DFT results

With PET-OMat-S+D3(BJ) (machine-learned potential), we obtain for trigonal PtSn₃S₆Se₂ (P3m1, #156) (remark: without LO-TO splitting) a highest zone-center phonon frequency of 349 cm-1. With PET-MAD-S 1.6 (machine-learned potential), we obtain for monoclinic InK₂Br₅ (C2, #5) (remark: without LO-TO splitting) a highest zone-center phonon frequency of 216 cm-1. Calculations on tetragonal Ru₃WTi₄ (P4/mmm, #123) (at the lattice parameters of Ti₄WCo₃) with SevenNet-l3i5 (machine-learned potential) (remark: without LO-TO splitting) yield a highest zone-center phonon frequency of 306 cm-1. With PET-OMAD-S (machine-learned potential), we obtain for rhombohedral YNa₂RbCl₆ (R3, #146) (remark: without LO-TO splitting) a highest zone-center phonon frequency of 260 cm-1. Calculations on AgAlSe2 (P-4m2) (+0.75% biaxial strain in the (001) plane) with r2SCAN (remark: without LO-TO splitting) yield a highest zone-center phonon frequency of 390 cm-1. Calculations on trigonal HgCd₂Sn₃Te₆ (P3m1, #156) with HSE06 (remark: without LO-TO splitting) yield a highest zone-center phonon frequency of 152 cm-1. Calculations on Nb2Pb (I4/mmm) with PET-OMat-S (machine-learned potential) (remark: without LO-TO splitting) yield a highest zone-center phonon frequency of 203 cm-1. With HSE06, we obtain for orthorhombic Sc₂Ga₂BN₅ (Imm2, #44) (remark: without LO-TO splitting) a highest zone-center phonon frequency of 908 cm-1. Calculations on triclinic Ta₂BiInO₈ (P1̄, #2) ((001) in-plane biaxial strain of +1.6%) with HSE06 (remark: without LO-TO splitting) yield a highest zone-center phonon frequency of 891 cm-1. Calculations on cubic SnIrTa (F4̄3m, #216) with PET-OMat-S (machine-learned potential) (remark: without LO-TO splitting) yield a highest zone-center phonon frequency of 189 cm-1. Calculations on hexagonal Zn₂Rb₂PAs (P6̄m2, #187) with PET-OMat-S (machine-learned potential) (remark: without LO-TO splitting) yield a highest zone-center phonon frequency of 263 cm-1. With HSE06, we obtain for orthorhombic CoIrMoW (Pmmm, #47) (remark: doubtful: a missing or small moment may come from starting with too little spin, or none; without LO-TO splitting) a highest zone-center phonon frequency of 241 cm-1. With LDA, we obtain for SrAu5 (P6/mmm) (on the lattice of SrPt5) (remark: without LO-TO splitting) a highest zone-center phonon frequency of 276 cm-1. With r2SCAN, we obtain for monoclinic Ga₄MgO₇ (C2/c, #15) (at p = 1.5 GPa) (remark: without LO-TO splitting) a highest zone-center phonon frequency of 805 cm-1. Calculations on infinite-layer CuCaO₂ (+2% uniaxial deformation along [100], cell otherwise fixed) with SevenNet-0 (machine-learned potential) (remark: without LO-TO splitting) yield a highest zone-center phonon frequency of 535 cm-1. Experimentally, CuCaO2 (infinite-layer, P4/mmm) has a highest zone-centre phonon of 573 cm⁻¹ (film, 300 K, infrared reflectivity). With PBEsol, we obtain for orthorhombic ZnAg₂GeS₂Se₂ (Fmm2, #42) (remark: without LO-TO splitting) a highest zone-center phonon frequency of 338 cm-1. With LDA, we obtain for β-PbO2 (P42/mnm) (-2.4% biaxial strain in the (100) plane) (remark: without LO-TO splitting) a highest zone-center phonon frequency of 640 cm-1. In experiments on unstrained PbO2 (P42/mnm), the highest zone-centre phonon is 653 cm⁻¹ (Raman). Calculations on cubic CuPt (Pm3̄m, #221) with AM05 (remark: without LO-TO splitting) yield a highest zone-center phonon frequency of 223 cm-1. Calculations on orthorhombic PbGeSi₂O₈ (Immm, #71) with PBEsol (remark: without LO-TO splitting) yield a highest zone-center phonon frequency of 849 cm-1. Calculations on tetragonal Ga₄InN₅ (I4̄m2, #119) with SevenNet-l3i5 (machine-learned potential) (remark: without LO-TO splitting) yield a highest zone-center phonon frequency of 648 cm-1. With r2SCAN, we obtain for tetragonal MgRbSb (P4/nmm, #129) (at p = 0.5 GPa) (remark: without LO-TO splitting) a highest zone-center phonon frequency of 265 cm-1. Calculations on trigonal TlMgO₆I (P312, #149) (at p = 8 GPa) with LDA (remark: without LO-TO splitting) yield a highest zone-center phonon frequency of 738 cm-1. With PET-OMat-S+D3(BJ) (machine-learned potential), we obtain for monoclinic GaSCl (P2₁/m, #11) (remark: without LO-TO splitting) a highest zone-center phonon frequency of 426 cm-1. With PBEsol, we obtain for tetragonal Al₂AgNaS₄ (I4̄, #82) ((001) in-plane biaxial strain of -1%) (remark: without LO-TO splitting) a highest zone-center phonon frequency of 438 cm-1.